Simulation summary

Formula  Symmetry  Theory  Result  observed
TiVC2 (titanium vanadium carbide)  P4/mmm  PET-OMAD-S (machine-learned potential)  elastic constant C44 141.2 GPa; Poisson's ratio (Hill average) 0.225; longitudinal speed of sound in a polycrystal 9.355 km/s; transverse speed of sound in a polycrystal 5.576 km/s; elastic Debye temperature 875.0 K  -
Al3NP2  P3m1  PET-OMat-S (machine-learned potential)  elastic constant C44 43.00 GPa; Poisson's ratio (Hill average) 0.294; Vickers hardness (empirical estimate) 6.853 GPa; longitudinal speed of sound in a polycrystal 7.849 km/s; transverse speed of sound in a polycrystal 4.238 km/s; elastic Debye temperature 545.7 K  -
PdCo2Pt3Ni2  P4mm  EAM (force field)  elastic constant C44 91.10 GPa  -
AlIn3As3Sb  R3m  PET-OMat-S (machine-learned potential)  elastic constant C44 22.04 GPa; Poisson's ratio (Hill average) 0.280; Vickers hardness (empirical estimate) 3.643 GPa; longitudinal speed of sound in a polycrystal 3.966 km/s; transverse speed of sound in a polycrystal 2.193 km/s; elastic Debye temperature 234.9 K  -
face-centered cubic Pt  -  AM05  elastic constant C44 78.02 GPa  C44 = 73.4 GPa (single crystal, 300 K, inelastic X-ray scattering)
Au  I4/mmm  DFT (PBEsol)  elastic constant C44 42.93 GPa  -
rock-salt HfN  -  PW91  elastic constant C44 118.8 GPa; Poisson's ratio (Hill average) 0.257; longitudinal speed of sound in a polycrystal 5.937 km/s; transverse speed of sound in a polycrystal 3.395 km/s; elastic Debye temperature 494.6 K  C44 = 150 GPa (rock salt), Poisson's ratio = 0.25 (cubic), Debye temperature = 421 K (B1, calorimetric, computed per mole of metal atoms, not per mole of all atoms, low-temperature specific heat)
B2 RuTi  -  optB88-vdW  elastic constant C44 84.87 GPa; Poisson's ratio (Hill average) 0.292; longitudinal speed of sound in a polycrystal 6.532 km/s; transverse speed of sound in a polycrystal 3.540 km/s; elastic Debye temperature 481.6 K  -
fluorite-type Ga2Pt  -  DFT (PBEsol)  elastic constant C44 29.63 GPa  -
YMn3V3Ge6 (yttrium manganese vanadium germanide)  P6mm  PET-OMat-S (machine-learned potential)  elastic constant C44 93.10 GPa; Poisson's ratio (Hill average) 0.210; longitudinal speed of sound in a polycrystal 6.099 km/s; transverse speed of sound in a polycrystal 3.696 km/s; elastic Debye temperature 492.7 K  -
In2GaAlO6 (indium gallium aluminum oxide)  R3  MACE-MPA-0+D3(BJ) (machine-learned potential)  elastic constant C44 77.72 GPa; Poisson's ratio (Hill average) 0.291; longitudinal speed of sound in a polycrystal 6.637 km/s; transverse speed of sound in a polycrystal 3.603 km/s; elastic Debye temperature 541.8 K  -
Au-Zn compound AuZn3  Pm-3m  DFT (PBE)  elastic constant C44 10.46 GPa; Poisson's ratio (Hill average) 0.434; longitudinal speed of sound in a polycrystal 3.270 km/s; transverse speed of sound in a polycrystal 1.119 km/s; elastic Debye temperature 151.9 K  -
Ni3Pd3GeSi2  P-6  SevenNet-l3i5 (machine-learned potential)  elastic constant C44 57.98 GPa; Poisson's ratio (Hill average) 0.388; longitudinal speed of sound in a polycrystal 5.175 km/s; transverse speed of sound in a polycrystal 2.217 km/s; elastic Debye temperature 316.4 K  -
InGa2PAs2  P3m1  PET-OMAD-S (machine-learned potential)  elastic constant C44 29.03 GPa; Poisson's ratio (Hill average) 0.280; Vickers hardness (empirical estimate) 4.888 GPa; longitudinal speed of sound in a polycrystal 4.559 km/s; transverse speed of sound in a polycrystal 2.520 km/s; elastic Debye temperature 291.4 K  -
PbGeC2  P-4m2  PET-OMAD-S (machine-learned potential)  elastic constant C44 91.35 GPa; Poisson's ratio (Hill average) 0.252; longitudinal speed of sound in a polycrystal 5.274 km/s; transverse speed of sound in a polycrystal 3.037 km/s; elastic Debye temperature 409.2 K  -
2H delafossite GaCuO2  -  MACE-MPA-0 (machine-learned potential)  elastic constant C44 26.58 GPa; Poisson's ratio (Hill average) 0.329; longitudinal speed of sound in a polycrystal 5.764 km/s; transverse speed of sound in a polycrystal 2.912 km/s; elastic Debye temperature 431.0 K  -
HfW5N6 (hafnium tungsten nitride)  P-6m2  PET-OMat-S (machine-learned potential)  elastic constant C44 160.7 GPa; Poisson's ratio (Hill average) 0.328; longitudinal speed of sound in a polycrystal 5.835 km/s; transverse speed of sound in a polycrystal 2.951 km/s; elastic Debye temperature 450.2 K  -
ZrMoCN  P4/mmm  PET-OMAD-S (machine-learned potential)  elastic constant C44 86.88 GPa; Poisson's ratio (Hill average) 0.271; longitudinal speed of sound in a polycrystal 7.381 km/s; transverse speed of sound in a polycrystal 4.139 km/s; elastic Debye temperature 616.3 K  -
Li-Mg-Zn compound LiMg2Zn  Fm-3m  vdW-DF-C09  elastic constant C44 63.37 GPa; Poisson's ratio (Hill average) 0.197; longitudinal speed of sound in a polycrystal 6.033 km/s; transverse speed of sound in a polycrystal 3.704 km/s; elastic Debye temperature 467.5 K  -
Co2PtNi  P4/mmm  EAM (force field)  elastic constant C44 91.06 GPa; Poisson's ratio (Hill average) 0.366; longitudinal speed of sound in a polycrystal 4.571 km/s; transverse speed of sound in a polycrystal 2.102 km/s; elastic Debye temperature 310.4 K  -
B2 OsTi  -  DFT (r2SCAN)  elastic constant C44 126.4 GPa; Poisson's ratio (Hill average) 0.270; longitudinal speed of sound in a polycrystal 5.853 km/s; transverse speed of sound in a polycrystal 3.286 km/s; elastic Debye temperature 445.0 K  -
BaCaHf2O6 (barium calcium hafnium oxide)  P4/mmm  MACE-MPA-0 (machine-learned potential)  elastic constant C44 66.02 GPa; Poisson's ratio (Hill average) 0.275; longitudinal speed of sound in a polycrystal 6.184 km/s; transverse speed of sound in a polycrystal 3.444 km/s; elastic Debye temperature 470.2 K  -
Ba2ScTaO6  P4/mmm  MACE-MPA-0 (machine-learned potential)  elastic constant C44 87.29 GPa; Poisson's ratio (Hill average) 0.244; longitudinal speed of sound in a polycrystal 6.266 km/s; transverse speed of sound in a polycrystal 3.647 km/s; elastic Debye temperature 494.1 K  -
Zr2MgN3Br  P4/mmm  PET-OMAD-S (machine-learned potential)  elastic constant C44 37.47 GPa; Poisson's ratio (Hill average) 0.274  -